Calculated properties

[DFT (LDA)] ZnSnO2 (P4mm): effective mass of electrons = 0.47 mₑ
[MACE-MPA-0 (machine-learned potential)] Al₄AsP₃ (No. 8): minimum optical phonon frequency ω_min at the Γ point (imaginary modes negative) = 96.96 1/cm
[DFT-PBE] titanium molybdenum silicide TiMoSi (No. 189) (remark: doubtful: it includes the strain energy of another functional's geometry): formation energy from the elements = -0.57 eV/atom
[DFT-r2SCAN] yttrium bismuth vanadium oxide YBiV₂O₈ (No. 82): calculated minimum vertical band gap = 2.723 eV; vs experiment: Bi0.5Y0.5VO4 (alloy, I41/amd): band gap 2.7 eV (diffuse reflectance onset)
[DFT-PBEsol] CGa₂S (No. 156) (remark: doubtful): volume = 16.3 A^3/atom
[DFT-PBE] GeO₈Si₃ (No. 65), -1.5% uniaxial strain along [010]: effective mass of electrons = 0.41 mₑ
[DFT (LDA)] HgSTeZn (No. 160): formation energy from the elements = -0.37 eV/atom
[DFT (LDA)] indium aluminum antimonide InAl₂Sb₃ (No. 119) (remark: doubtful): mean clamped-ion dielectric constant = 13.78
[DFT-PBE] tantalum titanium palladium silicide TaTi₂PdSi₄ (No. 47): DOS near E_F (about ±0.2 eV) = 0.690 states/eV per atom
[GFN1-xTB (tight binding)] GeSi₃ (No. 10): volume = 22.6 A^3/atom
[PW91] Au₂CNa₄Se (No. 38): formation energy from the elements = -0.16 eV/atom
[WC] GePd₄Sn (No. 187), at 7.5 GPa: DOS near E_F (about ±0.2 eV) = 0.452 states/eV per atom
[PET-OMat-S (machine-learned potential)] Fe-Co-Ni compound Fe₃CoNi₂ (No. 12), -1% uniaxial strain along [001]: volume = 11.2 A^3/atom
[PET-OMat-S (machine-learned potential)] CSnZr₂ MAX phase, +0.75% biaxial strain in the (0001) plane: energy relative to the unstrained structure = 1.578 meV/atom, average in-plane stress (tensile positive) = 1.833 GPa
[DFT-HSE06] Sc3InN4 (Cmmm): calculated minimum vertical band gap = 1.858 eV
[DFT-r2SCAN] SnSi3Ge4 (P-4m2), +1.6% uniaxial strain along [001]: calculated minimum vertical band gap = 0.545 eV
[PBE+D3(BJ)] niobium molybdenum sulfide NbMo₃S₈ (No. 25), +1.2% biaxial strain in the (010) plane: DOS near E_F (about ±0.4 eV) = 0.236 states/eV per atom, energy relative to the unstrained structure = 3.808 meV/atom, average in-plane stress (tensile positive) = 3.088 GPa
[r2SCAN+D3(BJ)] BGaP₂ (No. 115): elastic constant C13 = 75.86 GPa, elastic constant C33 = 246.9 GPa, elastic constant C44 = 105.4 GPa, polycrystalline Poisson's ratio ν (Hill average) = 0.209, hardness (Vickers, empirical estimate) = 13.44 GPa, longitudinal sound velocity v_l (polycrystalline) = 7.998 km/s
[MACE-MPA-0 (machine-learned potential)] Ge₂SiSn (No. 115): VRH shear modulus G = 23.16 GPa, isotropic Young's modulus in the Voigt–Reuss–Hill (VRH) scheme = 61.17 GPa, elastic constant C11 = 88.79 GPa, elastic constant C12 = 34.69 GPa, elastic constant C13 = 45.95 GPa, elastic constant C33 = 80.31 GPa
[GFN1-xTB (tight binding)] MoS₃SeW (No. 8), +0.75% biaxial strain in the (100) plane (remark: doubtful: it relaxed to a cell whose proportions differ from the given one's by over 8%): effective mass of electrons = 0.77 mₑ
[TPSS] Fe-Co-Ni compound FeCoNi₂ (No. 216): calculated bandgap energy = 0.00 eV
[DFT-PBEsol] titanium aluminum silicide Ti₄AlSi₃ (No. 6), -2.4% biaxial strain in the (010) plane: DOS near E_F (about ±0.2 eV) = 0.516 states/eV per atom, energy relative to the unstrained structure = 14.98 meV/atom, average in-plane stress (tensile positive) = -6.726 GPa
[HSE06@PBE] Sn4S2SeTe (Pm), -0.5% biaxial strain in the (001) plane: calculated bandgap energy = 0.72 eV
[DFT-PBE] Li5Cl4Br (R-3m) (remark: without LO-TO splitting): highest-frequency Γ mode without LO–TO splitting = 404 1/cm; vs experiment: LiBr0.2Cl0.8 (alloy, Fm-3m): highest zone-centre phonon 189 cm⁻¹ (film, 295 K, far-infrared transmission minimum)
[DFT (LDA)] cubic antiperovskite Ca₃NP: hole eff. mass (directional harmonic avg.) = 0.223 mₑ, VRH shear modulus G = 60.00 GPa, isotropic Young's modulus in the Voigt–Reuss–Hill (VRH) scheme = 141.8 GPa, elastic constant C11 = 175.9 GPa, elastic constant C12 = 23.24 GPa
[optB88-vdW] Pb₄S₂SeTe (No. 10), -1.5% biaxial strain in the (001) plane: energy relative to the unstrained structure = 3.031 meV/atom, average in-plane stress (tensile positive) = -1.105 GPa
[DFT-r2SCAN] gallium antimonide GaSb₂ (No. 205): minimum optical phonon frequency ω_min at the Γ point (imaginary modes negative) = 34.84 1/cm
[DFT-r2SCAN] vanadium tungsten oxide VWO₅ (No. 31), -2.4% biaxial strain in the (001) plane: longest W–X distance (X = first-shell neighbor) = 2.049 angstrom, relative change in the (001) interplanar spacing = 2.078 %
[revTPSS] magnesium zinc oxide Mg₂ZnO₃ (No. 164), +1% biaxial strain in the (0001) plane: effective mass of electrons = 0.29 mₑ
[TPSS] HgZnS2 (P3m1), -3% biaxial strain in the (0001) plane: volume = 22.3 A^3/atom
[DFT-PBEsol] Pb₄SSe₂Te (No. 47): volume = 28.9 A^3/atom
[PBE+D3(BJ)] Ga4TeSe2S (P3m1), -1.2% biaxial strain in the (0001) plane: volume = 24.6 A^3/atom